Computed values

Compound, Space group, Case, Theory, Average volume per atom [A^3/atom], experiment
monoclinic CdBr₃, "C2, monoclinic", -, MS-PBEl, 45.7, -
Li2GeO3, P212121, -, PBEsol, 11.1, Li2GeO3 (Cmc21): volume 10.66 Å³/atom (diffraction)
LaPdMnGe2, I-4m2, -, PBEsol, 18.7, -
rhombohedral lanthanum fluorosulfide, "R-3m, rhombohedral", -, PET-MAD-S 1.6 (machine-learned potential), 23.4, LaSF (P4/nmm): volume 18.96 Å³/atom (diffraction)
orthorhombic Zn₃TeO₂, "Cmc2₁, orthorhombic", -, PBEsol, 15.6, -
Mg3Mo2WRh6, Cmmm, -, PBEsol, 14.6, -
tetragonal CsSrH₂F, "P4/mmm, tetragonal", at 0.5 GPa, r2SCAN, 22.0, -
monoclinic Ta₄NiIr₇, "C2/m, monoclinic", -, r2SCAN+rVV10+SOC, 14.8, -
trigonal RbPtO₆Cl, "P312, trigonal", +0.5% uniaxial strain along [0001], PBEsol, 14.6, -
TaRu3Si2, P4/mmm, -, PBEsol, 13.3, -
tetragonal NiCuAl₂, "P4/mmm, tetragonal", -, r2SCAN, 12.3, -
K2NiF4-type Rb₂MgF₄, -, -, PET-MAD-S 1.6 (machine-learned potential), 16.2, -
NaYBi2O6, R3, -, r2SCAN, 14.9, -
Ag2GeS3, Cc, -0.5% biaxial strain in the (010) plane, PBEsol, 21.4, unstrained Ag2GeS3 (Cmc21): volume 22.06 Å³/atom (diffraction)
rhombohedral Na₂PtI₆, "R-3, rhombohedral", -3% uniaxial strain along [11-20], PET-OMat-S+D3(BJ) (machine-learned potential), 33.1, -
SiGe, R-3m, -1.5% biaxial strain in the (0001) plane, WC, 20.9, -